Computed values

Calculations on a (010) slab of CoV2Se4 (cobalt vanadium selenide) [C2/m] (film thickness 8.3 Å) with LDA (remark: doubtful: a missing or small moment may come from starting with too little spin, or none) yield an electronic density of states near the Fermi level (within about 0.2 eV) of 0.891 states/eV per atom.
Calculations on the (0001) surface of ilmenite-type ZnSnO3 [R-3] (19.1 Å film) with LDA yield a conduction band minimum below the vacuum level of 5.75 eV.
With r2SCAN+D3(BJ), we obtain for As substituting for Pb in Ag5Pb2O6 [P-31m] (25% As) an electronic density of states near the Fermi level (within about 0.4 eV) of 0.060 states/eV per atom.
With PBEsol, we obtain for Hf4TaVNb2N8 [Fmm2] a ρ of 12.14 g/cm^3, an average distance from each atom to its closest neighbor of 2.181 angstrom, a lattice parameter a of 6.026 angstrom, a b of 10.81 angstrom, a c-axis lattice parameter of 10.45 angstrom and an avg. distance from Ta to its 6 NNs of 2.179 angstrom.
Calculations on a neutral Ge-on-Sn antisite (site 2 of 2) in SnGe2 [P3m1] (24-atom cell) with LDA yield an electronic density of states near the Fermi level (within about 0.4 eV) of 0.091 states/eV per atom.
With PBE, we obtain for InGaAsSb [Pmm2] a formation energy of -0.18 eV per atom.
With PET-OMat-S (machine-learned potential), we obtain for a neutral As-on-Ga antisite (next to 2 As and 2 P) in Ga3PAs2 [Imm2] (30-atom cell, from the pure elements) an energy of formation of 2.01 eV.
Calculations on ZrSiC2 [P3m1] with rev-vdW-DF2 (remark: doubtful: it includes the strain energy of another functional's geometry) yield a formation energy of -0.07 eV per atom.
Calculations on La2NiSi3 (lanthanum nickel silicide) [P-6m2] with LDA yield a lattice parameter a of 4.025 angstrom, a c-axis lattice parameter of 8.510 angstrom, a ρ of 5.852 g/cm^3, an average distance from each atom to its closest neighbor of 2.584 angstrom and a separation of the closest pair of atoms of 2.324 angstrom.
Calculations on zinc-blende BP with LDA yield a lattice parameter a of 4.491 angstrom, a ρ of 3.065 g/cm^3, an average distance from each atom to its closest neighbor of 1.944 angstrom and an avg. distance from P to its 4 NNs of 1.944 angstrom. In experiments on it, a = 4.538 Å and the density is 2.97 g/cm³ (sphalerite, theoretical (X-ray) density).
With revPBE, we obtain for TaNbMoP3 (tantalum niobium molybdenum phosphide) [R3] an electronic density of states near the Fermi level (within about 0.4 eV) of 0.380 states/eV per atom.
With PBEsol, we obtain for monoclinic Ga2Se3 a lattice parameter a of 6.664 angstrom, a b of 11.66 angstrom, a c-axis lattice parameter of 6.653 angstrom, a ρ of 5.109 g/cm^3, an average distance from each atom to its closest neighbor of 2.400 angstrom and a conventional-cell β of 108.9 deg. In the lab, it shows a = 6.66 Å (diffraction structure determination, on the paper's own axes).